formula; space group; system; functional; remark; result; expt.
SnSiSSe3; -; sheet; GGA-PBEsol; doubtful; conduction band minimum below the vacuum level 5.7 eV; -
NiHfO3; #148; -; GGA-PBE; doubtful; orientationally averaged effective hole mass (harmonic average) 5.724 m_e; -
ordered In0.5Ga0.5Se; #164; -; HSE03; -; computed min. direct gap 1.151 eV; -
C (carbon); #227; (110)-oriented surface, H-terminated 7.5 Å slab; HSE06@PBE; -; computed min. direct gap 2.946 eV; bulk C (diamond, Fd-3m): smallest direct gap = 7.3 eV
Mg2Ti3O8; #186; Ag(Mg) defect (4-fold site), 1 out of 4; r2SCAN+rVV10; -; "total magnetic moment per cell 1 Bohr magnetons; largest local magnetic moment (spin contribution) 0.368 Bohr magnetons"; -
Ta2W3Ge5Si5; Cm; neutral Si vacancy (next to 1 Ge, 4 Si, 4 Ta and 1 W), 45-atom cell; r²SCAN; -; DOS within ~0.4 eV of E_F 0.278 states/eV per atom; -
t-hafnia; -; (100)-oriented surface, 8.8-Å-thick slab; GGA-PBE; -; ionisation energy 5.0 eV; -
Ge3Si13; Cm; P substituting for Si (site 7 of 13), 7.69% P; GFN1-xTB (tight binding); -; "computed max. energy gap near E_F 0.254 eV; computed electronic gap between occupied and empty levels 0.000 eV"; -
epsilon-gallium selenide; -; two-dimensional crystal, number of layers: 1; HSE06@PBE; -; conduction band minimum below the vacuum level 3.4 eV; GaSe (phase not stated): electron affinity = 3.35 eV
TiMoN2O2; #12; -; GGA-PBEsol; -; B_0 185 GPa; -
γ-Ca3P2O8; -; Si(P) defect, 12.5% Si-doped; PW91; -; "total magnetic moment per cell 0.980 Bohr magnetons; largest local magnetic moment (spin contribution) 0.220 Bohr magnetons"; -
WMoS2Se2; #187; neutral S(i) defect, 24-atom supercell; HSE06@PBE; -; "computed max. energy gap near E_F 0.875 eV; computed electronic gap between occupied and empty levels 0.875 eV"; WMoS2Se2 (alloy, P63/mmc): optical gap = 1.74 eV (nanostructure, UV-Vis absorbance)
TiTaGe2Si2; C2; (100) surface, 6.4 Å film; GGA-PBEsol; -; specific surface energy 2.0 J/m²; -
RhCuAl4; #97; -; r²SCAN; -; computed E_gap 0.0 eV; -
CoNi3Si4; Pmn21; -; GGA-PBEsol; -; "unit cell dimension a 3.257 Å; cell length b 10.25 Å; c-axis lattice parameter 5.615 Å"; -
PdNi2; Immm; (010) surface, 8.8 Å film; GGA-PBEsol; -; "DOS within ~0.2 eV of E_F 1.679 states/eV per atom; spin polarization near the Fermi level -77.07 %; largest local magnetic moment (spin contribution) 0.820 Bohr magnetons"; -
ordered In0.5Al0.5Sb; #160; (11-20)-oriented surface, 4.5-Å-thick slab; HSE06@PBE; -; conduction band minimum below the vacuum level 3.5 eV; -
AgI; F-43m; Co substituting for Ag, 1 in 16; r2SCAN+rVV10; doubtful: the moment doesn't fit the electron count, so bands are partly filled on this k-mesh; "computed max. energy gap near E_F 1.388 eV; computed electronic gap between occupied and empty levels 0.000 eV"; undoped AgI (zincblende, F-43m): band gap = 2.8 eV
InScO3; #155; -; GGA-PBE; -; "unit cell dimension a 5.465 Å; c-axis lattice parameter 14.66 Å"; -
MgSiO3; C2/m; (001) surface, 11.1 Å film; GGA-PBE; -; "average nearest-neighbour interatomic distance 1.703 Å; extent of the slab's atomic coordinates along the surface normal 10.01 Å; minimum distance between any two atoms 1.594 Å"; -
Li4NH (lithium nitride hydride); #88; (001)-oriented surface, 12.3-Å-thick slab; DFT-LDA; -; ionisation energy 2.6 eV; -
AlSe (aluminum monoselenide); #12; two-dimensional crystal, 4-layer-thick film; r2SCAN+D3(BJ); -; average electron effective mass 0.39 m_e; -
Ta2GeTe; #44; (010)-oriented surface, 3.6-Å-thick slab; GGA-PBEsol; -; vacuum work function 4.5 eV; -
β-manganese pyrovanadate; -; neutral Vac(O) defect (4-fold site), 33-atom supercell; PBE+U; -; "total magnetic moment per cell 32 Bohr magnetons; largest local magnetic moment (spin contribution) 4.571 Bohr magnetons"; -